Calculated properties

compound	symmetry	case	method	remark	result	expt.
arsenic pentafluoride	P63/mmc	-	r2SCAN+D4	-	mean atomic volume 14.2 A^3/atom	volume = 15.42 Å³/atom (diffraction)
AlCNSi	Pmc21	-	r2SCAN	-	E_f -0.76 eV per atom	-
CsF6GaZn	Imma	-	r2SCAN0	-	E_f -3.02 eV per atom	-
CScTa	P-3m1	-	r2SCAN	-	maximum atomic magnetic moment μ_max 0.10 μ_B; saturation magnetic polarisation J_s 0.00 T; absolute DOS spin polarization at E_F 0.00 %; energy by which FM order is favored over the best competing order -22 meV per magnetic atom	-
Ca2HfO4	Pbca	-	r2SCAN, Reuss's bound at 300 K	-	bulk modulus (Reuss bound) at 300 K calculated with r²SCAN 131.4 GPa	-
Ba2YF7	C2/c	-	r2SCAN0	-	electronic dielectric constant 2.39; wavenumber of the lowest optical phonon at the Γ point 74 cm⁻¹; highest phonon frequency at Γ with the non-analytical term correction 449 cm⁻¹	-
1T-SiTe2	P-3m1	-	r2SCAN+D4	-	density 5.58 g/cm^3; energy relative to competing phases 131 meV per atom; DOS(E_F) 0.49 per eV per atom	SiTe2 (phase not stated): density = 4.39 g/cm³
Ag2GeS2Te	Cc	-	TASK	-	calculated TASK band gap indirectness (E_dir − E_g) 0.25 eV	-
B2 HgLi	-	(100)-oriented surface	r2SCAN	-	E_surf 0.64 J/m2	-
Ba5Ga6O14	P21/c	-	HSE06	-	calculated band gap 4.75 eV	-
Sn3Te4Tl	Cmmm	-	r2SCAN+rVV10	-	bulk modulus 44 GPa	-
SrCd3O4	Cmmm	gap: G0W0, wavelength: 589, thickness: 500	r2SCAN with independent particles and G0W0's gap	-	difference in optical absorption threshold between polarizations 0.14 eV; linear absorption coefficient at a wavelength of 589 nm 0.01 per μm; theoretical maximum solar cell efficiency for a film 500 nm thick 10.3 %; ε_∞ (IPA) 4.69	-
In5Sb3SnTe	P1	-	optB86b-vdW	-	magnetization M 0.00 μ_B/atom	-
BaMg2P2	P-3m1	-	a thermal average over PBEsol's bands (fitted to HSE06's, with spin-orbit coupling)	-	hole conductivity effective mass (HSE06 bands) 0.728 m_e	-
Eu2SiO4	P21/c	-	HSE06, on the structure from r2SCAN	-	electronic dielectric constant 3.55	-
As2MnO2Sr2Zn2	I4/mmm	(105)-oriented surface	r2SCAN	-	work function Φ 2.56 eV	-
BaInZn	Pnma	-	r2SCAN, with independent particles	-	k (film, λ = 193 nm) 1.52; refractive index n of the film at 193 nm 0.61	-
InIrO4	P2/c	-	r2SCAN	-	energy by which FM order is favored over the best competing order -17.4 meV per magnetic atom	-
Bi3Nb3O14Sr2	P-1	-	r2SCAN with the gap of HSE06, with independent particles	-	k (film, λ = 365 nm) 0.00; refractive index n of the film at 365 nm 2.32	-
Mn2Fe3Ge	I41/amd	-	r2SCAN	-	maximum atomic magnetic moment μ_max 3.33 μ_B; saturation magnetic polarisation J_s 2.21 T; absolute DOS spin polarization at E_F 12 %; energy by which FM order is favored over the best competing order 58 meV per magnetic atom	-
cubic AlF6K2Li	Fm-3m	-	r2SCAN+rVV10	-	density 3.20 g/cm^3; energy relative to competing phases -40 meV per atom; cohesive energy 4.78 eV per atom	AlF6K2Li (high-temperature form, P3m1): density = 2.998 g/cm³ (single crystal, X-ray density, X-ray diffraction)
Ge6Rh7Sc4	Im-3m	-	phonons alone in r2SCAN, at 300 K	-	conduction-electron mean free path at 300 K calculated with r2SCAN plus any correction for spin-orbit interaction 5.5 nm; resistivity due to electron-phonon scattering at 300 K 42.02 μΩ cm	-
Na2Pb(BO3)2	R-3	-	HSE06	-	calculated minimum direct band gap 3.86 eV	-
LaCu3Cr4O12	Im-3	-	r2SCAN+U with independent particles and r2SCAN+U's gap, where absorption reaches 1 per μm	by direct transitions alone, 0.15 eV above the indirect gap	E(α = 1 μm⁻¹) 0.71 eV	-
CoN3Nd2	Immm	j: 0.2, double counting: fixed, bands: r2scan, kelvin: 600	r2SCAN+DMFT at 600 K with J = 0.2 eV and a fixed double counting	with mostly assumed scattering	electronic contribution to the thermal conductivity of the paramagnetic phase at 600 K (DMFT) 13.4 W/mK	-
Cd2ZnTe3	Imm2	-	r2SCAN+rVV10	-	mean atomic volume 32.3 A^3/atom	-
InRbTe2	I4/mcm	-	r2SCAN	-	calculated band gap 1.47 eV	-
Sc3SiTe2	Immm	-	Eliashberg theory (on r2SCAN's linear response, with PBEsol's spin-orbit correction)	-	γ (r2SCAN, with SOC correction if any) 7.56 mJ/(mol K²); anisotropic Eliashberg T_c (r2SCAN, with any spin-orbit correction) 0.0 K; electron-phonon mass enhancement parameter λ at the r2SCAN level, after any spin-orbit coupling correction 0.23; superconducting critical temperature T_c (isotropic Migdal–Eliashberg, r2SCAN, with any spin–orbit coupling correction) 0.0 K; λ × mean-squared phonon energy 111 meV²; α²F-weighted log-average phonon energy from r2SCAN, including any correction for SOC 17.8 meV	-
CaTe8Y6	Fm-3m	-	r2SCAN+rVV10	-	mean atomic volume 30.8 A^3/atom	-
Ga4GeSb2Se	I-42m	-	r2SCAN	-	lattice thermal conductivity along the most conductive direction at 300 K (BTE, r2SCAN) 9.15 W/mK; κ_L (avg., isotopically pure, 300 K, r2SCAN-BTE) 9.01 W/mK; fractional four-phonon contribution to the inverse lifetime of heat-carrying phonons at 300 K from Boltzmann transport theory at the r2SCAN level 10.0 %; Λ at κ_cum/κ_L = 0.5 (r2SCAN phonon BTE, 300 K) 90.8 nm; lattice thermal conductivity along the a axis at 300 K from the Boltzmann transport equation with r2SCAN 9.15 W/mK; κ_ph(300 K) parallel to b from the Peierls–Boltzmann equation at the r²SCAN level 9.15 W/mK	-
AgCdAlTe3	I-42d	temperature: 300	r2SCAN+rVV10	-	lattice thermal conductivity along the c axis at 300 K (BTE, r2SCAN) 1.42 W/mK	-
Ca6O8Sn	Fm-3m	temperature: 300, carriers: electrons, doping: 19	r2SCAN	-	longitudinal elastic modulus (AMSET input) 202 GPa	-